| compound | space group | measured | method | ΔH$_f$ [eV atom⁻¹] |
|---|---|---|---|---|
| Al3TeSeS | P-1 | - | HSEsol | -0.74 |
| Ga$_9$Ba$_{11}$C$_{60}$ | Amm2, no. 38 | - | r2SCAN+rVV10 | -0.14 |
| Cs2Bi4O11 | C2/m | - | r²SCAN | -1.10 |
| orthorhombic PtSi | - | formation enthalpy = -120 kJ/mol, or -0.62 eV/atom (298.15 K) | r²SCAN | -0.69 |
| InBi$_2$TlLi$_8$O$_{12}$ | P2, no. 3 | - | r²SCAN | -1.64 |
| SrCa$_2$OHF$_5$ | R$\bar{3}$m, no. 166 | - | r²SCAN | -3.67 |
| Be$_2$P$_2$O$_7$ | Pnma, no. 62 | - | r²SCAN | -2.63 |
| SnTiO$_4$ | P2/c, no. 13 | - | r²SCAN | -2.58 |
| Y$_4$O$_6$F$_2$ | C2/m, no. 12 | - | r²SCAN | -3.72 |
| chalcopyrite AlLiTe$_2$ | - | - | r2SCAN+rVV10 | -0.83 |
| AuCu$_8$Ba$_7$Si$_{16}$O$_{48}$ | P1, no. 1 | - | HSE06 | -2.48 |
| Zn3N2 | Ia-3 | formation enthalpy = -5.4 kcal/mol (298.15 K) | HSE06 | 0.06 |
| Ac3GeS2 | Pmma | - | r²SCAN | -1.89 |
| GaTa4Te8 | R3m | - | r²SCAN | -0.42 |
| Be3Al4As4Te3 | P63 | - | HSE06 | -0.54 |
| MoRhTe$_4$ | Pmn2$_1$, no. 31 | - | r2SCAN+D4 | -0.31 |
| Ti3WC4 | Pm-3m | - | r²SCAN | -0.78 |
| MoO$_3$-II | P2$_1$/m, no. 11 | MoO3 (Pnma): formation enthalpy = -745.3 kJ/mol (298 K, Kubaschewski thermochemical tables) | r2SCAN+rVV10 | -2.07 |
| Ir$_2$Os | Cmcm, no. 63 | - | r²SCAN | 0.03 |
| Sn$_2$Mn$_6$B | P$\bar{6}$2m, no. 189 | - | r²SCAN | -0.04 |
| ZrSr$_3$O$_5$ | P4/mbm, no. 127 | - | r2SCAN+rVV10 | -3.33 |
| GaNaSb$_2$ | P4$_2$/mnm, no. 136 | - | r2SCAN+rVV10 | -0.24 |
| LiLaCu2Se3 | Pnma | - | HSE06+D3 | -1.21 |
| AlTi$_3$C$_2$ MAX phase | - | - | r²SCAN | -0.88 |